First-principles data

1. LiH2OCl [Cmcm], -0.75% biaxial strain in the (100) plane: PET-OMat-S (machine-learned potential) mean atomic volume 11 Å3/atom; vs expt.: unstrained LiH2OCl (Cmcm): volume = 11.10 Å³/atom (diffraction)
2. BaCd<sub>2</sub>P<sub>2</sub> [P-3m1], (0001) biaxial strain, ε = +1.6%: DFT-LDA mean atomic volume 24 Å3/atom
3. GaAl<sub>2</sub>N<sub>3</sub> [Cm], Cm site ordering, fraction of unlike pairs = 44%: DFT (PBEsol) mean atomic volume 11 Å3/atom
4. trigonal Mg3SSeTe [P3m1], ε_[11-20] = -0.5%, uniaxial: DFT (PBE) mean atomic volume 28 Å3/atom